Cs₂PtI₂Br₂ (space group No. 25) / GGA-PBEsol / computed band gap 1.52 eV
Ti₂WNbRu₄ (space group No. 123) / HSEsol+SOC / computed band gap 0.00 eV
ordered GaP₀.₂As₀.₂Sb₀.₆ (space group No. 160), uniaxial [11-20] strain of +1% / vdW-DF2 / computed band gap 0.00 eV
In₄SnO₈ (space group No. 12) / B3LYP / computed band gap 3.00 eV
MgZn2S3 (space group P3m1), +0.5% biaxial strain in the (0001) plane / GGA-PBEsol / computed band gap 2.25 eV
WRu₂Zn (space group No. 123) / HSE06 hybrid DFT / computed band gap 0.00 eV
KCdSbBrF5 (space group P1) / HSE06 hybrid DFT / computed band gap 4.98 eV
nickel digermanide (NiGe₂) (space group No. 58), using the PtGe₂ cell parameters / HSE06 hybrid DFT / computed band gap 0.00 eV
TiIrZnAl (space group No. 216) / vdW-DF-cx / computed band gap 0.32 eV
NaLiMgSe₂ (space group No. 156) / HSE06 hybrid DFT / computed band gap 3.13 eV
Ga₂PbBr₆ (space group No. 146), -4.5% (0001) biaxial strain, out-of-plane dimension fixed / r2SCAN+D3(BJ) / computed band gap 3.09 eV
In₆AlSb₇ (space group No. 160) / GGA-PBEsol / computed band gap 0.00 eV
AgPF₄ (space group No. 123) / GGA-PBEsol / computed band gap 1.18 eV
Br₂ICl (space group No. 12), -3% (001) biaxial strain / TPSSh / computed band gap 2.03 eV
baddeleyite-type TaNO / rVV10 / computed band gap 1.98 eV; vs experimental value: band gap 2.4 eV (powder, diffuse reflectance)
KAlSi (space group No. 187), using the KGaSi cell parameters / GAM / computed band gap 0.49 eV